First-principles data

Task: estimate the HSE06@PBE result for xenotime YPO4 [I41/amd].
Answer: calculated band gap 8.09 eV
In experiments on it, the optical gap is 8.55 eV (powder, 7 K, exciton peak in VUV luminescence excitation spectrum).

Q: What does HSE06@PBE give for HfZr2SiO8 [C2/m] (-3% uniaxial strain along [100], other dimensions held)?
A: The calculated smallest direct gap is 4.641 eV.

Task: estimate the GGA-PBEsol result for SnSiO4 [I-4] (keeping the GeSiO4 lattice).
Answer: elastic constant C33 30.36 GPa, elastic constant C44 8.73 GPa, Poisson's ratio (Hill average) 0.380, longitudinal speed of sound in a polycrystal 3.099 km/s, transverse speed of sound in a polycrystal 1.364 km/s and elastic Debye temperature 184.0 K

Task: estimate the GGA-PBE result for Al2Au2EuK [Cm].
Answer: lattice constant a 10.87 Å, lattice constant b 4.871 Å, lattice constant c 7.621 Å, density 7.275 g/cm³, mean distance to the nearest neighbour 2.808 Å and β of the conventional cell 133.7 °

Q: What does GGA-PBE give for B2Al2P3As [Amm2]?
A: The hole mass (harmonic mean over directions) is 0.291 m_e.

Q: What does PBE+D3(BJ) give for MoW3Se6Te2 [P3m1]?
A: The volume is 20.9 Å³/atom.

Task: estimate the GGA-PBEsol result for AgTa [Cmmm].
Answer: bulk modulus 168 GPa

Q: What does r²SCAN give for an isolated sheet of Bi2S3 (keeping the Bi2Se3 lattice)?
A: The ionization energy is 6.77 eV.

Task: estimate the PET-OMat-S (machine-learned potential) result for PtCoGeSi [Pm].
Answer: bulk modulus 161 GPa

Task: estimate the revTPSS result for Al2TlCAs [P4mm].
Answer: volume 20.5 Å³/atom

Q: What does LDA give for NbTa3S7Se [P3m1] ((0001) plane strained biaxially by +1.5%) (remark: doubtful)?
A: The density of states within about 0.4 eV of the Fermi level is 0.671 states/eV per atom.

Q: What does GGA-PBEsol give for CuAgCo [Imm2] (P = 6 GPa)?
A: The density of states within about 0.2 eV of the Fermi level is 1.339 states/eV per atom, the mean Fermi velocity is 2.303 10⁵ m/s, the spin polarisation near the Fermi level is -75.85 % and the largest spin moment on one atom is 1.530 μB.

Q: What does GGA-PBE give for DyBaSrSbO6 [F-43m]?
A: The density of states within about 0.2 eV of the Fermi level is 0.665 states/eV per atom, the spin polarisation near the Fermi level is -100 % and the largest spin moment on one atom is 4.813 μB.

Task: estimate the GGA-PBEsol result for zinc-blende SiGe [F-43m] (remark: doubtful: it includes the strain energy of another functional's geometry).
Answer: formation energy 0.02 eV/atom

Q: What does PET-OMat-S (machine-learned potential) give for La2ScFeO6 [P4/mmm] (at 9 GPa)?
A: The volume is 11.9 Å³/atom.

Q: What does GGA-PBEsol give for KAgCl2 [Cm]?
A: The density is 2.843 g/cm³, the mean distance to the nearest neighbour is 2.642 Å, the lattice constant a is 7.617 Å, the lattice constant b is 4.399 Å, the lattice constant c is 7.995 Å and the β of the conventional cell is 108.2 °.

Q: What does rigid-ion Morse (force field) give for ZnMgO2 [R3m] (+1.2% [11-20] uniaxial strain)?
A: The energy relative to the unstrained cell is 0.448 meV/atom and the uniaxial stress, positive in tension is 0.988 GPa.

Q: What does GFN1-xTB (tight binding) give for AlGa3P3Sb [P3m1]?
A: The volume is 23.4 Å³/atom.

Q: What does vdW-DF give for rutile SnO2 [P42/mnm]?
A: The volume is 13.4 Å³/atom.
Experimentally, it has a volume of 11.91 Å³/atom (diffraction).

Task: estimate the GGA-PBE result for hexagonal close-packed Sn.
Answer: density 7.132 g/cm³, mean distance to the nearest neighbour 3.369 Å, lattice constant a 3.419 Å, lattice constant c 5.461 Å and shortest distance from Sn to another atom 3.369 Å
In the lab, Sn (A5, I41/amd) shows a density of 7.3 g/cm³ (298 K).

Task: estimate the rSCAN result for CuAgN [P63/mmc] (starting from the P63/mmc structure) (remark: doubtful: it includes the strain energy of another functional's geometry).
Answer: formation energy 0.74 eV/atom

Task: estimate the GGA-PBEsol result for CsCl-type CuSc.
Answer: density 5.425 g/cm³, mean distance to the nearest neighbour 2.784 Å, lattice constant a 3.214 Å and mean distance from the Cu site to its 8 nearest neighbours 2.784 Å
Experimentally, it has a = 3.256 Å (diffraction).

Q: What does GGA-PBEsol give for rhombohedral TiBaO3 [R3m] (+1.6% [0001] uniaxial strain)?
A: The mean transverse strain is -0.167 %.

Task: estimate the GGA-PBEsol result for zinc-blende BiIn (+3% biaxial strain parallel to (110), zero out-of-plane strain) (remark: doubtful).
Answer: density of states within about 0.2 eV of the Fermi level 0.119 states/eV per atom and energy relative to the unstrained cell 14.65 meV/atom

Task: estimate the GGA-PBEsol result for TaYO4 [P-4m2] (P = 2 GPa).
Answer: volume 11.1 Å³/atom
In experiments on TaYO4 (P2/c) at ambient pressure, the volume is 12.22 Å³/atom (diffraction).

Task: estimate the MACE-MPA-0+D3(BJ) (machine-learned potential) result for SrTiN2 [P4/nmm] (at 15 GPa).
Answer: volume 13.0 Å³/atom

Q: What does SevenNet-l3i5 (machine-learned potential) give for In4ZnCdO8 [F-43m]?
A: The longitudinal speed of sound in a polycrystal is 5.586 km/s, the transverse speed of sound in a polycrystal is 2.763 km/s and the elastic Debye temperature is 383.9 K.

Q: What does GGA-PBE give for SnGe2Te3 [I4/mmm]?
A: The volume is 29.5 Å³/atom.

Q: What does GGA-PBE give for CoMnF4 [Cmm2] (uniaxial [010] strain of +1.6%, laterally clamped) (remark: doubtful)?
A: The hole mass (harmonic mean over directions) is 7.151 m_e.

Q: What does HSEsol give for a sheet of SnSSe (on the lattice of PtSSe)?
A: The ionization energy is 6.41 eV.

Q: What does HSE06@PBE give for Zn4Se3Te [P3m1]?
A: The calculated smallest direct gap is 1.354 eV.

Q: What does r²SCAN give for Zn7HgSeTe7 [Pm] (-2% [001] uniaxial strain)?
A: The mean electron effective mass is 0.15 m_e.